When TiTaC(110) [#74] (8.7 Å thin film) is calculated with r2SCAN meta-GGA, the work function is 4.06 eV. We ran r²SCAN+rVV10 on a nanosheet of rhombohedral graphite (carbon) (3-layer-thick film) (remark: doubtful) and found that its work function is 4.33 eV. Measurements on C (graphene, P63/mmc) find a work function of 4.31 eV (monolayer, film, 300 K, scanning Kelvin probe microscopy with gold-calibrated tip). When ordered Cs₀.₂K₀.₈(010) [#12] (14.7 Å thin film) is calculated with DFT-LDA, the work function is 2.44 eV. We ran GGA-PBEsol on Co₂NiSi₆(100) [#71] (7.5 Å thin film) and found that its work function is 5.08 eV. We ran GGA-PBE on the (11-20) facet of strontium disilicide (SrSi₂) [#166] (5.8 Å thin film) (remark: doubtful) and found that its work function is 2.14 eV. When the (11-20) facet of lutetium disilicide (LuSi₂) [#191] (10.2 Å thin film) is calculated with GGA-PBE, the work function is 3.86 eV. We ran GGA-PBEsol on CoMnP₂(010) [#31] (10.2 Å thin film) (remark: doubtful) and found that its work function is 4.93 eV. When HfTaNbC₃(11-20) [#156] (9.5 Å thin film) is calculated with GGA-PBE, the work function is 3.42 eV.